| Formula | Symmetry | Case | Method | Remark | Result | experiment |
|---|---|---|---|---|---|---|
| orthorhombic C$_3$H$_3$BrO$_2$ | Cmc2$_1$ | pressure: 1 GPa | HSE06+D3 | - | lattice constant a 6.174 Å; lattice parameter b 10.47 Å; c lattice constant 6.360 Å; crystal density 2.438 g/cm^3; mean nearest-neighbour distance 1.206 Å; min. H–1NN distance 1.011 Å | C3H3BrO2 (Cmc21): a = 6.309, b = 10.727, c = 6.391 Å (100 K, diffraction, on the paper's own axes) |
| monoclinic PtPdLaGe$_2$ | C2 | - | MACE-MPA-0 (machine-learned potential) | doubtful: it relaxed to a cell whose proportions differ from the given one's by over 8% | cell volume per atom 19.7 Å^3/atom | - |
| GeSb4STe6 | P-3m1 | - | MN12-SX | doubtful | calculated energy band gap 0.47 eV | - |
| cubic Cu$_7$Sb | Fm$\bar{3}$m | - | HSE06 | - | calculated energy band gap 0.00 eV | - |